How well do first-principles methods describe Rb2ZrF6 (P-3m1)?

### Volume
| source | value | notes |
|---|---|---|
| r2SCAN+rVV10 | 16.62 Å³/atom | calculated |
| BEEF-vdW | 19.24 Å³/atom | calculated |
| DFT-PBEsol | 17.11 Å³/atom | calculated |
| optB88-vdW | 17.18 Å³/atom | calculated |
| DFT-HSE06 | 18.1 Å³/atom | calculated |
| PBE+D3 | 17.81 Å³/atom | calculated |
| DFT-PBE | 18.53 Å³/atom | calculated |
| DFT (LDA) | 15.65 Å³/atom | calculated |
| revTPSS | 18.2 Å³/atom | calculated |
| HSEsol | 17.05 Å³/atom | calculated |
| DFT-r2SCAN | 17.22 Å³/atom | calculated |
| rVV10 | 17.23 Å³/atom | calculated |
| PBE0 | 18.09 Å³/atom | calculated |
| r2SCAN+D3 | 16.86 Å³/atom | calculated |
| expt. | 17.60 Å³/atom | diffraction |

### Lattice constant c
| source | value | notes |
|---|---|---|
| revPBE | 5.175 Å | calculated |
| DFT-r2SCAN | 4.768 Å | calculated |
| PBE0 | 4.874 Å | calculated |
| MS2 | 4.789 Å | calculated |
| DFT (LDA) | 4.594 Å | calculated |
| revPBE+D3 | 4.936 Å | calculated |
| revTPSS | 4.892 Å | calculated |
| DFT-PBE | 4.931 Å | calculated |
| optB86b-vdW | 4.775 Å | calculated |
| BLYP | 5.031 Å | calculated |
| DFT-PBEsol | 4.778 Å | calculated |
| r2SCANh | 4.76 Å | calculated |
| DFT-HSE06 | 4.875 Å | calculated |
| r2SCAN0 | 4.746 Å | calculated |
| expt. | 4.82 Å | diffraction |

### Lattice constant a
| source | value | notes |
|---|---|---|
| DFT-HSE06 | 6.203 Å | calculated |
| optB88-vdW | 6.12 Å | calculated |
| DFT-PBE | 6.25 Å | calculated |
| B3LYP | 6.26 Å | calculated |
| rVV10 | 6.134 Å | calculated |
| r2SCAN0 | 6.109 Å | calculated |
| DFT-r2SCAN | 6.127 Å | calculated |
| DFT (LDA) | 5.951 Å | calculated |
| r2SCAN+D3 | 6.087 Å | calculated |
| vdW-DF2 | 6.241 Å | calculated |
| DFT-PBEsol | 6.101 Å | calculated |
| PBE0 | 6.21 Å | calculated |
| r2SCANh | 6.122 Å | calculated |
| vdW-DF-cx | 6.158 Å | calculated |
| expt. | 6.16 Å | X-ray diffraction |